Formula & Symmetry & System & experiment & Functional & Remark & Result \\
\hline
Ga2AsBi & No. 122 & - & - & PBEsol & - & volume 26.8 Å³/atom \\
VO2 & P-1 & - & - & HSEsol & - & net magnetic moment 0.33 μB/atom \\
Rb2NbI6 & Fm-3m & - & - & r2SCAN & - & formation energy -1.24 eV/atom \\
RhIn2 & No. 189 & - & - & PET-OMAD-S (machine-learned potential) & - & bulk modulus 108 GPa \\
(100) Au3InGaSb surface & No. 11 & 7.7-Å-thick slab & - & LDA & doubtful: it includes the strain energy of another functional's geometry & surface energy 0.89 J/m2 \\
tungsten diarsenide & No. 12 & hafnium dopant on a tungsten site, on 1 of 12 sublattice sites & - & TM & doubtful: it includes the strain energy of another functional's geometry & substitution energy -1.84 eV \\
V5O12 & No. 1 & - & - & PBEsol & - & largest spin moment on one atom 0.425 μB \\
Pt2SSe3 & - & two-dimensional crystal & - & TM & - & electron affinity 4.35 eV \\
α-tin & No. 227 & yttrium on a lattice site, on 1 of 32 sublattice sites & - & PBEsol+SOC & doubtful & density of states within about 0.4 eV of the Fermi level 0.223 states/eV per atom \\
Ti4SiC2 & Cmcm & - & - & HSEsol & - & calculated band gap 0.00 eV \\
K4Ta3BiO12 & No. 229 & neutral neon interstitial, 40-atom supercell & - & PBEsol & - & calculated widest gap near the Fermi level 0.715 eV; calculated gap between filled and empty levels 0.715 eV \\
Mn5Te4 & I4/m & - & - & MACE-MPA-0 (machine-learned potential) & - & elastic constant C44 30.37 GPa; highest zone-centre vibration of the computed cell 202.1 cm⁻¹; Poisson's ratio (Hill average) 0.210 \\
(110) Hf3Fe2In surface & No. 123 & 12.9-Å-thick slab & - & r2SCAN & - & density of states within about 0.2 eV of the Fermi level 0.686 states/eV per atom \\
ZnAl2O4 spinel & Fd-3m & - & - & sX-LDA & - & calculated band gap 5.92 eV \\
Ba3CaRh2O9 & No. 164 & - & - & PBEsol & doubtful & density of states within about 0.4 eV of the Fermi level 0.484 states/eV per atom \\
CdAlSbS & No. 160 & - & - & HISS & - & calculated smallest direct gap 1.340 eV; hole mass (harmonic mean over directions) 0.245 m_e \\
(100) SrTcO3 surface & No. 12 & 18.2-Å-thick slab & - & HSE06 & - & electron affinity 2.62 eV \\
Pt3CuAl8 & No. 12 & gold dopant on a platinum site (site 2 of 2), on 1 of 9 sublattice sites & - & r2SCAN & doubtful: it includes the strain energy of another functional's geometry & substitution energy 1.39 eV \\
monoclinic nickel tungstate & - & hydrogen dopant on an oxygen site (next to 1 Ni and 2 W), 12.5% H-doped & NiWO4 (P2/c): optical gap 3.0 eV (from a Tauc plot that assumes an indirect gap, at room temperature, by optical absorption, on a platelet of compacted powder) & r2SCAN & not the ground state & calculated widest gap near the Fermi level 1.372 eV; calculated gap between filled and empty levels 0.000 eV \\
laitakarite (Bi4Se3) & No. 166 & iron dopant on a bismuth site (3-fold site), 6.25% Fe-doped & - & r2SCAN+rVV10 & doubtful: the moment doesn't fit the electron count, so bands are partly filled on this k-mesh & net spin moment of the cell 3.445 μB; largest spin moment on one atom 3.409 μB \\
Cs2PbPdCl6 & Fm-3m & Cu substituting for Pd, 1 in 4 & - & r2SCAN & doubtful: the cells may be in different spin or electronic states, so their differences needn't come from the stated change & net spin moment of the cell 5.912 μB \\
(010) Co2Pd6Ni surface & No. 69 & 11.1-Å-thick slab & - & PBEsol & - & density of states within about 0.2 eV of the Fermi level 1.114 states/eV per atom; spin polarisation near the Fermi level -61.50 %; largest spin moment on one atom 2.100 μB \\
Mn5Ga6 & No. 71 & - & - & PBEsol & without LO-TO splitting & highest zone-center phonon frequency 276 cm-1 \\
L12 Fe3Ge & - & - & - & PBEsol+DMFT & - & largest lasting moment of a d shell in the paramagnet 1.748 μB; largest instantaneous moment of a d shell 2.309 μB \\